Computed values

In3GaTeSe3 (Pm), sheet, 1 layer / rev-vdW-DF2 / computed band gap 1.50 eV
Lu2SnCl2 (P-3m1), 2D slab, thickness of 2 layers / HSE06+D3(BJ) / computed band gap 0.00 eV
(11-20) CsAuF6 surface (R-3), 4.0 Å thick film / r2SCAN+SOC / computed band gap 2.75 eV
ordered Ba0.5Ca0.5CuSi (P-3m1) / PBEsol / computed band gap 0.00 eV
BiSF (Pnma), 2D slab, thickness of 3 layers / LDA / computed band gap 1.71 eV
(101) Ti3Mo2Al surface (P4/mmm), 12.1 Å thick film / LDA / computed band gap 0.00 eV
HfNb2Ge, (001) film, about 8 Å thick (on the ordered crystal's own axes), with Zr for the outermost Nb / BEEF-vdW / computed band gap 0.00 eV
ordered Ta2W0.5Mo0.5, thin (110)-oriented layer, ~9 Å thick, outermost W replaced by Fe / PBEsol / computed band gap 0.00 eV
(10-11) Ir4Ni surface (R-3m), 4.6 Å thick film / PBEsol / computed band gap 0.00 eV
Sc4IrNi2 (R-3m) / HSE06 / computed band gap 0.00 eV
HfPtAl (P-62m), (10-10) surface, 6.1 Å film / PBEsol / computed band gap 0.00 eV
(110) Ce2Si7 surface (Cmmm), 11.4 Å thick film / HSE06 / computed band gap 0.00 eV
SrMg2O3 (Immm), (010) surface, 6.2 Å film / r2SCAN+D3(BJ)-ATM / computed band gap 2.63 eV
(110) PdCuZnAl surface (P4mm), 6.4 Å thick film / HSE06 / computed band gap 0.00 eV
BaBi5 (Immm) / HSE06 / computed band gap 0.00 eV
(100) MgRuGa surface (Amm2), 10.5 Å thick film / mBEEF / computed band gap 0.00 eV
(010) NbPd2 surface (Immm), 11.7 Å thick film / PBEsol / computed band gap 0.00 eV
(010) Ag2CdSiS3Te surface (Cm), 15.7 Å thick film / HSE06 / computed band gap 2.19 eV
Rh2Pt4In7Sn (Pm) / HSE06 / computed band gap 0.00 eV
TiCoP (Pnma) / HSEsol / computed band gap 0.00 eV
(110) SnS surface (I4/m), 11.8 Å thick film / HISS / computed band gap 2.10 eV [experimental value: bulk SnS (orthorhombic, Pnma): band gap 1.07 eV (ceramic)]
AgGaO2 (I-42d) / revTPSS / computed band gap 0.00 eV [experimental value: AgGaO2 (3-layer polytype, R-3m): band gap 2.5 eV (powder, diffuse reflectance)]
LaAl2Ge2, thin (11-20)-oriented layer, ~8 Å thick, outermost La replaced by Mg / HSE06 / computed band gap 0.00 eV
BeZn2Hg2Te5 (Pm) / LC-ωPBE / computed band gap 5.78 eV
CrGaSe3 (P2_1/m) / HSE06 / computed band gap 1.41 eV
ordered Ba0.5Sr0.5Al2Ge2 (Cmmm) / PBEsol / computed band gap 0.00 eV
(11-20) Ga3NPSb surface (P3m1), 3.7 Å thick film / HSE06 / computed band gap 2.50 eV
(11-20) GeSi6C surface (R3m), 5.5 Å thick film / MS-PBEl / computed band gap 0.00 eV
(10-10) Ca2RhZn3 surface (P6_3/mmc), 13.8 Å thick film / PBEsol / computed band gap 0.00 eV
CaMgLaAg (P4mm) / HSE06 / computed band gap 0.00 eV
YGaCO (C2/m) / HSE12 / computed band gap 1.82 eV
(110) Ta4Ru5Zn surface (P4/mmm), 8.9 Å thick film / r2SCAN+SOC / computed band gap 0.00 eV